DFT results

[r²SCAN] epsilon-Ag3Sn, (100) face, d_slab = 4.8 Å: work function = 4.36 eV
[GGA-PBEsol] HfZrTi2O8 (space group C222): density = 5.389 g/cm³, mean distance to the nearest neighbour = 1.979 Å, lattice constant a = 5.491 Å, lattice constant b = 10.08 Å, lattice constant c = 5.492 Å, mean distance from Hf to its 6 nearest neighbours = 2.055 Å
[GGA-PBE] CoAg (space group P-6m2), (11-20) face, d_slab = 6.8 Å (remark: doubtful): density of states within about 0.2 eV of the Fermi level = 1.103 states/eV per atom
[GGA-PBEsol] Al3PAs2 (space group P3m1), tin replacing aluminum (next to 3 As and 1 P), 16.7% Sn doping: lattice constant a = 3.979 Å, lattice constant c = 10.12 Å, mean distance from the doped site to its 4 nearest neighbours = 2.674 Å, change in volume per atom = 4.746 %
[GGA-PBEsol] InGaP2 (space group Pmn2_1), (100) face, d_slab = 6.0 Å: ionization energy = 5.54 eV
[r²SCAN] CoNi2Al3 (space group P-3m1), (10-10) surface, 10.5 Å film (remark: doubtful: it includes the strain energy of another functional's geometry): surface energy = 2.25 J/m²
[PBE+D3(BJ)] gamma-GaSe: volume = 24.5 Å³ per atom; vs lab value: GaSe (P63/mmc): volume = 24.13 Å³/atom (diffraction)
[GGA-PBEsol] SrAl4 (space group I4/mmm), neutral aluminum vacancy (4-fold site), 45-atom host supercell: density of states within about 0.4 eV of the Fermi level = 0.325 states/eV per atom
[GGA-PBEsol] Ta (space group Im-3m), Sc substituting for Ta, 1 in 32: substitution energy = 0.80 eV
[r²SCAN] Sb6S2Se3Te4 (space group P1), arsenic replacing tellurium (site 4 of 4), substituted fraction x = 1/8 (remark: doubtful: it includes the strain energy of another functional's geometry): substitution energy = 0.54 eV
[r²SCAN] spinel Y2CdSe4 (space group Fd-3m) (remark: doubtful: it includes the strain energy of another functional's geometry): formation energy = -1.79 eV per atom
[PET-OMat-S (machine-learned potential)] CdZn4Se5 (space group I-4m2): formation energy = -0.69 eV per atom
[GGA-PBE] MoIrCuAl6 (space group I4mm), (100) surface, 4.0 Å film: work function = 4.14 eV
[r²SCAN] NaLiGa2Te4 (space group I-4): computed smallest direct gap = 2.133 eV
[GGA-PBEsol] Ba2Hf7O16 (space group R-3), neutral oxygen vacancy (site 1 of 4), 25-atom host supercell: mean outward shift of the defect site's first shell of neighbours = -0.051 Å, largest shift of a host atom = 0.081 Å
[GGA-PBE] Fe7Co (space group Im-3m): density of states within about 0.4 eV of the Fermi level = 0.744 states/eV per atom, spin polarisation near the Fermi level = 8.03 %, largest spin moment on one atom = 2.524 μB
[rigid-ion Morse (force field)] MgSn2O5 (space group Cmcm), (001) face, d_slab = 15.3 Å: surface energy = 2.00 J/m²
[PBE+U] GdPd2P2 (space group I4/mmm), (100) face, d_slab = 8.2 Å (remark: doubtful): density of states within about 0.2 eV of the Fermi level = 0.449 states/eV per atom, spin polarisation near the Fermi level = 20.32 %
[rev-vdW-DF2] Sn2Ge2Se3Te (space group Pm): lattice constant a = 4.623 Å, lattice constant b = 4.078 Å, lattice constant c = 11.32 Å, density = 5.815 g/cm³, mean distance to the nearest neighbour = 2.687 Å, β of the conventional cell = 90.65 °
[HSEsol] CaTlScN2 (space group R3m): computed smallest direct gap = 2.882 eV
[PBEsol+D3(BJ)] 2H-SnS2, two-dimensional (2D) nanosheet, 3L: electron affinity = 5.25 eV; vs lab value: SnS2 (P-3m1): electron affinity = 4.24 eV
[GGA-PBE] TaS2, phosphorus replacing sulfur in a sheet, substituted fraction x = 1/24 (remark: doubtful: it includes the strain energy of another functional's geometry): substitution energy = 1.37 eV
[LDA] InGaAsSb (space group R3m), (11-20) surface, 8.5 Å film: mean distance to the nearest neighbour = 2.541 Å, distance between the film's outermost nuclei = 7.571 Å, shortest distance between two atoms = 2.450 Å
[GGA-PBEsol] CoPt2Cu (space group Pmmm), (110) face, d_slab = 6.5 Å: surface energy = 1.95 J/m²
[PET-OMat-S (machine-learned potential)] Be2Co4GaGe (space group R-3m), (11-20) face, d_slab = 3.8 Å: surface energy = 1.92 J/m²
[GGA-PBEsol] Bi4Te2Se (space group R-3m), (11-20) face, d_slab = 6.6 Å: surface energy = 0.48 J/m²
[GGA-PBEsol] WTe2, two-dimensional (2D) nanosheet: ionization energy = 4.75 eV
[GGA-PBEsol] VTi3Si4 (space group Pmmm): lattice constant a = 3.512 Å, lattice constant b = 4.170 Å, lattice constant c = 7.512 Å
[RPBE] ZrTiO4 (space group P2/c), hafnium replacing zirconium, substituted fraction x = 1/6: computed widest gap near the Fermi level = 2.841 eV, computed gap between filled and empty levels = 2.841 eV; vs lab value: undoped ZrTiO4 (alloy, Pbcn): band gap = 3.65 eV (diffuse reflectance at room temperature)
[r²SCAN] hexagonal La2O3 (space group P-3m1), neutral La vacancy, 30-atom cell: net spin moment of the cell = 3 μB, largest spin moment on one atom = 0.411 μB
[PBE+D3(BJ)] HfZr2VSe8 (space group C2/m): volume = 22.8 Å³ per atom
[HSE06@PBE] PbZrS2F2 (space group P4mm): computed smallest direct gap = 2.833 eV